{"compound": "Ca3W2P6", "space_group": "I4/mmm, tetragonal", "method": "r2SCAN", "density of electronic states g(E) within roughly 0.4 eV on either side of the Fermi level [states/eV per atom]": 0.478}
{"compound": "InGaNBi", "space_group": "Pmn21, orthorhombic", "method": "HSE06", "volume [Å³/atom]": 22.1}
{"compound": "HfTiSi2", "space_group": "Amm2", "method": "optB88-vdW", "volume [Å³/atom]": 16.2}
{"compound": "Pd3Rh", "space_group": "Pm-3m, cubic", "method": "vdW-DF2", "density of electronic states g(E) within roughly 0.2 eV on either side of the Fermi level [states/eV per atom]": 2.245}
{"compound": "CaSb2SnO6", "space_group": "R3, rhombohedral", "method": "HSE06", "calculated E_g [eV]": 4.35}
{"compound": "Y2SnS", "space_group": "R-3m, rhombohedral", "method": "WC", "density of electronic states g(E) within roughly 0.2 eV on either side of the Fermi level [states/eV per atom]": 0.619, "Fermi velocity averaged over the Fermi surface [10⁵ m/s]": 4.298}
{"compound": "Ni2Ag3", "space_group": "R-3m, rhombohedral", "method": "rVV10", "remark": "doubtful", "magnetization M [Bohr magnetons per atom]": 0.08}
{"compound": "vacancy-ordered double perovskite Cs2ZrBr6", "space_group": "Fm-3m, cubic", "expt.": "formation enthalpy = -1665 kJ/mol (298 K)", "method": "PET-OMat-S (machine-learned potential)", "formation energy [eV atom⁻¹]": -1.84}
{"compound": "Ba2Ca2GaSn", "space_group": "P-1, triclinic", "method": "r2SCAN", "density of electronic states g(E) within roughly 0.4 eV on either side of the Fermi level [states/eV per atom]": 0.717, "maximum zone-centre phonon frequency ω_max of the modelled cell [cm⁻¹]": 170.2, "ΔH_mix relative to BaCaGa (C2/m) and BaCaSn (C2/m) [meV/atom]": -5.206}
{"compound": "In4Ga3Sb2As5", "space_group": "R3m", "method": "PET-OMAD-S (machine-learned potential)", "formation energy [eV atom⁻¹]": -0.18}
{"compound": "Rh3Ir", "space_group": "Pm-3m, cubic", "system": "uniaxially strained by +3% along [001]", "method": "SCAN", "density of electronic states g(E) within roughly 0.2 eV on either side of the Fermi level [states/eV per atom]": 1.213, "Fermi velocity averaged over the Fermi surface [10⁵ m/s]": 5.171}
{"compound": "AgAlSiS4", "space_group": "I-4, tetragonal", "system": "-0.5% isotropic strain within the (001) plane", "method": "N12", "calculated E_g [eV]": 3.27}
{"compound": "CsKH2Br4", "space_group": "I422, tetragonal", "method": "HSE06", "calculated E_g [eV]": 5.47}
{"compound": "Ca4Se3Te", "space_group": "I4/mmm, tetragonal", "method": "PBEsol", "hole conductivity effective mass (directional harmonic mean) [mₑ]": 0.356, "G_VRH [GPa]": 31.68, "isotropic Young's modulus in the Voigt–Reuss–Hill (VRH) scheme [GPa]": 77.99, "elastic stiffness coefficient c11 [GPa]": 109.6, "elastic stiffness coefficient c12 [GPa]": 16.97}
{"compound": "SrPt3In2", "space_group": "P6/mmm, hexagonal", "system": "in the SrPt3Al2 lattice", "method": "HISS", "remark": "without LO-TO splitting", "top zone-centre optical mode [cm⁻¹]": 323}
{"compound": "KNaCaSn", "space_group": "F-43m, cubic", "method": "PET-OMat-S (machine-learned potential)", "bulk modulus B_0 [GPa]": 20}
{"compound": "Li2Tl2STe2Se", "space_group": "C2", "method": "LDA", "remark": "doubtful: it includes the strain energy of another functional's geometry", "ΔH_mix relative to Li2Tl2STe3 (C2) and Li2Tl2SSe3 (C2) [meV/atom]": 3.427}
{"compound": "Hg4ZnSe2Te3", "space_group": "Imm2, orthorhombic", "system": "[001]–[010] shear strain: +4.5%", "method": "PBEsol", "frequency of the lowest Γ-point optical mode (negative values denote imaginary frequencies) [cm⁻¹]": 15.17}
{"compound": "Al4SiGe3P4", "space_group": "Cm, monoclinic", "system": "+2% equibiaxial strain in (001), other strain components zero", "method": "DD-r2SCANH", "calculated minimum direct energy gap [eV]": 1.300}
{"compound": "Cu2In", "space_group": "Cmcm, orthorhombic", "system": "at a pressure of 2 GPa", "method": "HSE06", "density of electronic states g(E) within roughly 0.2 eV on either side of the Fermi level [states/eV per atom]": 0.234}
{"compound": "LiNiO2", "space_group": "P21/c, monoclinic", "expt.": "LiNiO2 (R-3m): formation enthalpy = -593.2 kJ/mol (powder, 298 K, high-temperature oxide melt drop solution calorimetry)", "method": "BEEF-vdW", "formation energy [eV atom⁻¹]": -1.34}
{"compound": "ZrTiAu", "space_group": "I4mm, tetragonal", "method": "PET-OMat-S (machine-learned potential)", "G_VRH [GPa]": 50.25, "isotropic Young's modulus in the Voigt–Reuss–Hill (VRH) scheme [GPa]": 132.6, "elastic stiffness coefficient c11 [GPa]": 192.3, "elastic stiffness coefficient c12 [GPa]": 71.02, "elastic stiffness coefficient c13 [GPa]": 103.8, "elastic stiffness coefficient c33 [GPa]": 157.9}
{"compound": "RhPt", "space_group": "R-3m, rhombohedral", "method": "r2SCAN", "formation energy [eV atom⁻¹]": -0.01}
{"compound": "Cu7Al", "space_group": "Fm-3m", "system": "on the lattice of Rh7Al", "method": "optB88-vdW", "density of electronic states g(E) within roughly 0.2 eV on either side of the Fermi level [states/eV per atom]": 0.268}